Calculated properties

[HSE06] GeSi2O6 (C2/c): calculated band-gap energy = 6.8 eV
[HSE06] K2PdSe2 (Immm): calculated band-gap energy = 1.6 eV
[HSE06] Al2Te5 (C2/m): calculated smallest direct band-gap energy Eg,dir = 1.85 eV
[r2SCAN] U2OsC2 (I4/mmm): energy released on reaction with ice = 2.88 eV per molecule
[PBE+U] Fe3O2Br5 (Imm2): calculated band-gap energy = 1.5 eV
[r2SCAN] NaCu2SiO4 (I-42m): atomic volume = 11 Å³/atom
[HSE06] LaTaON2 (Fmmm): calculated smallest direct band-gap energy Eg,dir = 1.68 eV, theoretical density = 9.28 g/cm^3; vs lab value: LaTaON2 (alloy, Imma): band gap 2.0 eV (optical measurement)
[r2SCAN] CrS (R3m): atomic volume = 17 Å³/atom; vs lab value: CrS (P63/mmc): volume 14.81 Å³/atom (diffraction)
[r2SCAN] VIr2 (Pnma): magnetic moment = 0.0 μB per atom
[r2SCANh] RbAuO2 (C2/c): calculated smallest direct band-gap energy Eg,dir = 3.28 eV, theoretical density = 5.90 g/cm^3, decomposition energy (negative if stable) = 8 meV/atom; vs lab value: RbAuO2 (KCuO2 type, Cmcm): density 6.2 g/cm³ (X-ray diffraction)
[HSE06] AuAlS2 (R-3m): calculated band-gap energy = 2.5 eV
[r2SCAN+rVV10] LiBaYSe3 (Cmcm): calculated smallest direct band-gap energy Eg,dir = 2.05 eV
[r2SCAN] Li2CoGe (F-43m): theoretical density = 4.70 g/cm^3, decomposition energy (negative if stable) = 117 meV/atom, atomisation energy per atom = 3.11 eV per atom, density of states at the Fermi level = 0.32 per eV per atom
[r2SCANh] Ba2SrMoO6 (P21/c): ΔEf = -2.9 eV per atom
[r2SCAN] Fe7As (I4/mmm): magnetic moment = 2.3 μB per atom
[r2SCAN] LaZrZn7 (R-3m): magnetic moment = 0.0 μB per atom
[r2SCAN+U] KNa2CrF6 (Fm-3m): theoretical density = 2.59 g/cm^3
[r2SCAN] NaBa2CuO4 (P4/mmm): theoretical density = 5.54 g/cm^3, decomposition energy (negative if stable) = 28 meV/atom, atomisation energy per atom = 4.54 eV per atom
[DD-r2SCANH with spin-orbit coupling] orthorhombic LaScO3 (Pnma): DD-r²SCANH direct–fundamental gap difference Eg,dir − Eg = 0.00 eV
[HSE06] KSbF6 (P312): magnetic moment = 0.0 μB per atom
[r2SCAN] ThPt3B (P4mm): magnetic moment = 0.0 μB per atom
[r2SCAN0] MgBe2O3 (Cmc21): magnetic moment = 0.0 μB per atom
[r2SCAN] Co5O8 (F-43m): maximum on-site magnetic moment = 2.64 μB, saturation magnetisation μ_0M_s = 0.46 T, absolute spin polarisation at the Fermi level = 100 %, energy gain of the FM state over the most stable alternative spin configuration = 54 meV per magnetic atom
[r2SCAN] LiBeSb (P63mc): ionisation energy of a hydrogen-like donor = 28.26 meV, effective Bohr radius of a hydrogenic donor = 14.0 Å, static permittivity εs in the screened Coulomb potential of a point charge = 17.0